{"compound": "Pt₂Au", "space_group": "P3̄m1", "method": "DFT-PBEsol", "mean atomic volume [Å^3/atom]": 15.6}
{"compound": "Hf₇CrZn₄N₄", "space_group": "Cm", "method": "DFT-PBEsol", "mean atomic volume [Å^3/atom]": 14.6}
{"compound": "RuPd₃Si₂Ge₂", "space_group": "Pm", "method": "vdW-DF-cx", "mean atomic volume [Å^3/atom]": 15.1}
{"compound": "MnFeAl₄", "space_group": "P4/mmm", "method": "DFT-PBEsol", "mean atomic volume [Å^3/atom]": 12.7}
{"compound": "LaTaO₄", "space_group": "C2/c", "method": "hybrid DFT (HSE06)", "mean atomic volume [Å^3/atom]": 13.7, "expt.": "LaTaO4 (Cmc21): volume 13.63 Å³/atom (diffraction)"}
{"compound": "NiAgAl2", "space_group": "P4/mmm", "method": "MACE-MPA-0 (machine-learned potential)", "mean atomic volume [Å^3/atom]": 14.1}
{"compound": "SrLaBiZrO₆", "space_group": "R3", "method": "DFT-PBEsol", "mean atomic volume [Å^3/atom]": 15.7}
{"compound": "CdCl₂", "space_group": "R3̄m", "method": "rev-vdW-DF2", "mean atomic volume [Å^3/atom]": 24.9, "expt.": "volume 24.94 Å³/atom (diffraction)"}
{"compound": "La2Sc2Ge2N", "space_group": "I4/mmm", "method": "PET-OMat-S (machine-learned potential)", "mean atomic volume [Å^3/atom]": 22.3}
{"compound": "SrCa₅SSe₃Te₂", "space_group": "Cm", "method": "hybrid DFT (HSE06)", "mean atomic volume [Å^3/atom]": 28.7}
{"compound": "Sr₂NiF₆", "space_group": "P3̄m1", "method": "SCAN+rVV10", "mean atomic volume [Å^3/atom]": 12.4}
{"compound": "TiMoS₄", "space_group": "Cm", "method": "r2SCAN+D3(BJ)", "mean atomic volume [Å^3/atom]": 18.2}
{"compound": "HfZr₃Se₁₂", "space_group": "Cm", "method": "rVV10", "mean atomic volume [Å^3/atom]": 24.7}
{"compound": "Te₂O₃Cl₂", "space_group": "P1̄", "method": "HSE06+D3", "mean atomic volume [Å^3/atom]": 21.3}
{"compound": "Mg₂GeO₄", "space_group": "P3̄m1", "method": "DFT-PBEsol", "mean atomic volume [Å^3/atom]": 11.0, "expt.": "Mg2GeO4 (Fd-3m): volume 10.01 Å³/atom (diffraction)"}
{"compound": "Ba₃SrCa₂O₆", "space_group": "P6̄2m", "method": "DFT (r2SCAN)", "mean atomic volume [Å^3/atom]": 17.6}
{"compound": "FeSi", "space_group": "Pm3̄m", "method": "DFT (r2SCAN)", "mean atomic volume [Å^3/atom]": 10.1}
{"compound": "Sr₂Bi₂O₄BrCl", "space_group": "Pm", "method": "hybrid DFT (HSE06)", "mean atomic volume [Å^3/atom]": 22.8}
{"compound": "Ba₂AgSn₂", "space_group": "C2/m", "method": "DFT-PBEsol", "mean atomic volume [Å^3/atom]": 32.3}
{"compound": "TiIr₂", "space_group": "Cmmm", "method": "TM", "mean atomic volume [Å^3/atom]": 14.4}
{"compound": "Nb₃Se", "space_group": "Pm3̄n", "method": "SevenNet-l3i5 (machine-learned potential)", "mean atomic volume [Å^3/atom]": 17.1}
{"compound": "Sr₄PbS₅", "space_group": "I4/mmm", "method": "DFT-PBEsol", "mean atomic volume [Å^3/atom]": 26.4}
{"compound": "KAg3ZrSe4", "space_group": "P-43m", "method": "DFT-PBEsol", "mean atomic volume [Å^3/atom]": 29.0}
{"compound": "BaCuSi", "space_group": "P-6m2", "method": "PET-OMAD-S (machine-learned potential)", "mean atomic volume [Å^3/atom]": 24.3}
{"compound": "PdCu₂Sn₄", "space_group": "R3̄m", "method": "DFT (r2SCAN)", "mean atomic volume [Å^3/atom]": 20.4}
{"compound": "Ti₃Mo₂", "space_group": "R3̄m", "method": "DFT (r2SCAN)", "mean atomic volume [Å^3/atom]": 16.2}
{"compound": "MoNiB₂", "space_group": "Pnma", "method": "DFT (r2SCAN)", "mean atomic volume [Å^3/atom]": 9.2}
{"compound": "HfZrTiTeSe₅", "space_group": "Cm", "method": "r2SCAN+D3(BJ)", "mean atomic volume [Å^3/atom]": 25.3}
{"compound": "Hf3RuZn2", "space_group": "P4/mmm", "method": "DFT-PBEsol", "mean atomic volume [Å^3/atom]": 17.0}
{"compound": "Pt₂NiTe₆", "space_group": "P3̄1m", "method": "BEEF-vdW", "mean atomic volume [Å^3/atom]": 26.0}
{"compound": "Sc₂AsSb", "space_group": "P4/mmm", "method": "MACE-MPA-0 (machine-learned potential)", "mean atomic volume [Å^3/atom]": 23.3}
{"compound": "Hf₆PdRhCo₂Cu₂Al₆", "space_group": "P6̄", "method": "DFT (r2SCAN)", "mean atomic volume [Å^3/atom]": 16.0}